DFT results

r2SCAN meta-GGA run on ordered CsBeBr1.5Cl1.5 (#1) finished: atomic volume = 32 Å^3/atom
MACE-MPA-0+D3(BJ) (machine-learned potential) run on dicalcium stannate (#62) finished: atomic volume = 16 Å^3/atom [measured: Ca2SnO4 (Pbam): volume 13.02 Å³/atom (diffraction)]
r2SCAN meta-GGA run on AgHg2AlSe2S2 (#8) finished: atomic volume = 25 Å^3/atom
GGA-PBEsol run on SiO2 (C2221) finished: atomic volume = 15 Å^3/atom [measured: volume 15.08 Å³/atom (diffraction)]
r2SCAN+D3(BJ) run on Ba2InO3Br (P4/nmm) finished: atomic volume = 20 Å^3/atom
BEEF-vdW run on ordered Ga0.25Al0.25In0.5N (#7) finished: atomic volume = 14 Å^3/atom
r2SCAN0 run on Ca3Sn2PbTe6 (#12) finished: atomic volume = 33 Å^3/atom
BLYP run on MgVGe (#129) finished: atomic volume = 18 Å^3/atom